## Hf₃Nb₄C₃N₄ (Cm, no. 8), uniaxial strain ε = +0.5% along [010]
r2SCAN meta-GGA results
mean atomic volume: 11.4 Å^3/atom

## CSi₂ (P-3m1, no. 164)
DFT (PBEsol) results
mean atomic volume: 14.9 Å^3/atom

## Hf₂SnO₆ (Immm, no. 71)
r2SCAN meta-GGA results
mean atomic volume: 10.7 Å^3/atom

## La2YAlO6 (P4/mmm)
PET-OMat-S (machine-learned potential) results
mean atomic volume: 13.6 Å^3/atom

## ScHO₂ (Cmc2₁, no. 36), at a pressure of 2 GPa
DFT-LDA results
mean atomic volume: 9.6 Å^3/atom

## ScGa₂PO₇ (Cm, no. 8), uniaxial strain ε = +1.5% along [010]
PET-OMat-S (machine-learned potential) results
mean atomic volume: 12.3 Å^3/atom

## CsCl-type CoSi
PET-OMat-S (machine-learned potential) results
mean atomic volume: 10.8 Å^3/atom

## NbAs (I4₁md, no. 109)
PET-OMAD-S (machine-learned potential) results
mean atomic volume: 17.2 Å^3/atom
lab value: volume 17.39 Å³/atom (diffraction)

## Hf₂ZrC₂N (P3m1, no. 156)
r²SCAN+rVV10 results
mean atomic volume: 12.3 Å^3/atom

## CoS2 (Pa-3), spins ferromagnetic
DFT (PBEsol) results
mean atomic volume: 13.1 Å^3/atom
lab value: CoS2 (Pa-3): volume 14.16 Å³/atom (295 K, diffraction)

## IrSn4 (Ccce)
PET-MAD-S 1.6 (machine-learned potential) results
mean atomic volume: 23.2 Å^3/atom
lab value: IrSn4 (I41/acd): volume 22.66 Å³/atom (diffraction)

## Ba₂SrHfTi₂O₉ (Cmmm, no. 65), (001) in-plane biaxial strain of -2%
MACE-MPA-0 (machine-learned potential) results
mean atomic volume: 13.1 Å^3/atom

## SnSF₂ (P4/mmm, no. 123)
r²SCAN+SOC results
mean atomic volume: 20.6 Å^3/atom

## TlGaSe₂ (I4/mcm, no. 140)
DFT-LDA results
mean atomic volume: 24.2 Å^3/atom
lab value: volume 26.01 Å³/atom (diffraction)

## Sc₃CoBC₃ (Cm, no. 8), uniaxial strain ε = +1.5% along [100]
DFT-LDA results
mean atomic volume: 11.0 Å^3/atom

## ThCr2Si2-type BaRh₂As₂ (I4/mmm, no. 139)
DFT (PBEsol) results
mean atomic volume: 20.9 Å^3/atom

## SiSn (P-3m1)
MS2 results
mean atomic volume: 26.3 Å^3/atom

## B31 NiSi, at a pressure of 5 GPa
PET-OMAD-S (machine-learned potential) results
mean atomic volume: 11.5 Å^3/atom
lab value: NiSi (Pnma) at ambient pressure: volume 12.10 Å³/atom (diffraction)

## GaAlO₃ (R-3, no. 148)
RPBE results
mean atomic volume: 9.6 Å^3/atom

## La₄Al₃FeO₁₂ (Im-3m, no. 229), (001) in-plane biaxial strain of +1.2%
SevenNet-0 (machine-learned potential) results
mean atomic volume: 11.6 Å^3/atom

## perovskite NaSbO3 (Pnma), started as Pna21
MACE-MPA-0 (machine-learned potential) results
mean atomic volume: 11.7 Å^3/atom
lab value: volume 11.21 Å³/atom (diffraction)

## 51R-SiC, (0001) in-plane biaxial strain of +1.6%
DFT (PBE) results
mean atomic volume: 10.8 Å^3/atom
lab value: unstrained SiC (51-layer polytype, R3m): volume 10.34 Å³/atom (diffraction)

## In₃Al₂As₂Sb₃ (R3m, no. 160), (0001) in-plane biaxial strain of +1%
PET-OMat-S (machine-learned potential) results
mean atomic volume: 31.6 Å^3/atom

## Zr5TiN6 (P-3m1)
SevenNet-l3i5 (machine-learned potential) results
mean atomic volume: 11.8 Å^3/atom

## La₂Hf₂O₇ pyrochlore
PET-MAD-S 1.6 (machine-learned potential) results
mean atomic volume: 14.1 Å^3/atom

## Li₃Ag (Fm-3m, no. 225)
DFT (PBE) results
mean atomic volume: 16.9 Å^3/atom

## NbV₄Pd₄P₄ (I4/m, no. 87)
DFT (PBE) results
mean atomic volume: 14.2 Å^3/atom

## HfCo3C2 (P6/mmm)
DFT (PBE) results
mean atomic volume: 9.8 Å^3/atom

## SnGe (F-43m)
r2SCAN meta-GGA results
mean atomic volume: 28.7 Å^3/atom

## Zr₃Co₃Ge₂Si (P-6, no. 174)
DFT (PBEsol) results
mean atomic volume: 14.8 Å^3/atom

## low quartz (SiO₂)
rev-vdW-DF2 results
mean atomic volume: 12.2 Å^3/atom
lab value: volume 12.56 Å³/atom (diffraction)

## Zr₂Nb₂WC₅ (R-3m, no. 166)
DFT (PBEsol) results
mean atomic volume: 11.5 Å^3/atom